Ag₂Pd₅Zr (I4/mmm) | r²SCAN (remark: doubtful: two programs disagree under PBEsol) | index of refraction at 193 nm 0.990
AlGa₄Fe (I4/mcm), +1% [110] uniaxial strain | GGA-PBEsol | mean strain normal to the load axis -0.246 %
C₁₄H₁₀N₄ (P-1) | r2SCAN+D4 (remark: doubtful: it includes the strain energy of another functional's geometry) | formation energy from the elements 0.1 eV/atom
IrBi2 (C2/m) | SevenNet-l3i5 (machine-learned potential) | lowest zone-center optical phonon frequency (negative if imaginary) 41.12 cm^-1
GaMnNi₂ (I4/mmm), 10 GPa | GGA-PBEsol | cell volume per atom 11 Å^3/atom
Ni₃Pt₃Co₂ (Cm) | HSE | mean density of states in a window of roughly ±0.2 eV centred on E_F 0.309 states/eV per atom | spin polarization near the Fermi level -8.44 % | maximum local spin moment 2.267 μ_B
Ta₂O₅ (tantalum(V) oxide) (C2/m), +0.8% [001] uniaxial strain | GGA-PBEsol | hole effective mass (harmonic mean over directions) 1.256 m0 | strain energy -0.026 meV atom⁻¹ | σ (uniaxial, tension positive) 0.079 GPa
Ag6AsPS6 (R3) | PBEsol+D3(BJ) (remark: doubtful: it relaxed to a cell whose proportions differ from the given one's by over 8%) | calculated smallest direct gap 1.074 eV
C12H10Br2ZnN2O4 (P-1) | DD-RSH-CAM | calculated smallest direct gap 5.296 eV
MoV₄ (R-3m) | r²SCAN | calculated E_gap 0.0 eV
SnLiH (P2₁/m) | GGA-PBEsol | ⟨d⟩ from the Li site to its 3 NNs 2.160 Å
GaIn₄N₅ (I-4), under biaxial strain of -1.2% in the (001) plane | PET-OMat-S+D3(BJ) (machine-learned potential) | cell volume per atom 15 Å^3/atom
Ga4As3Bi (Amm2), Pm order | mTASK | calculated E_gap 0.0 eV
ZrMo3 (Fm-3m) | PET-OMat-S (machine-learned potential) | bulk modulus 195 GPa
Cr₅Si (P-3m1) | MACE-MPA-0 (machine-learned potential) | c44 94.10 GPa | Poisson's ratio ν_H in the Hill approximation 0.310 | longitudinal wave speed c_L in a polycrystal 6.899 km/s | transverse elastic wave velocity in the polycrystal 3.620 km/s | elastic-constant Debye temperature T_D 534.2 K
Co₂FeGe (P4/mmm), under biaxial strain of +1.6% in the (001) plane | vdW-DF | magnetic moment per atom 1.3 μB per atom; vs experiment: unstrained Co2FeGe (Fm-3m): saturation moment per atom 1.498 μB (polycrystal, saturation magnetization)
GaCr₃C₂ (P6₃/mmc), -0.5% [11-20] uniaxial strain | PBEsol+DMFT | calculated E_gap 0.0 eV
CdPrRbSe₃ (Cmcm) | HSE | magnetic moment per atom 0.3 μB per atom
Co4Pd3Fe2 (C2/m) | GGA-PBEsol | magnetic moment per atom 1.5 μB per atom
CaRh3Ge2 (P6/mmm), -3% uniaxial strain along [0001] | r²SCAN (remark: doubtful: the k-mesh, or the interpolation on it, may be too coarse) | mean density of states in a window of roughly ±0.2 eV centred on E_F 0.299 states/eV per atom
SrBaSTe (R3m) | GGA-PBEsol | formation energy from the elements -1.9 eV/atom
bcc aluminium, 10 GPa | LDA | cell volume per atom 15 Å^3/atom; vs experiment: Al (Fm-3m) at ambient pressure: volume 16.41 Å³/atom (diffraction)
Bi₂Ca₂SrBaO (I4mm) | GGA-PBEsol | c33 60.95 GPa | c44 20.39 GPa | Poisson's ratio ν_H in the Hill approximation 0.233 | longitudinal wave speed c_L in a polycrystal 3.579 km/s | transverse elastic wave velocity in the polycrystal 2.112 km/s | elastic-constant Debye temperature T_D 225.9 K
Au (Fm-3m), -1.2% uniaxial strain along [110] | MS1 (remark: doubtful: the k-mesh, or the interpolation on it, may be too coarse) | strain energy 0.361 meV atom⁻¹ | σ (uniaxial, tension positive) -0.951 GPa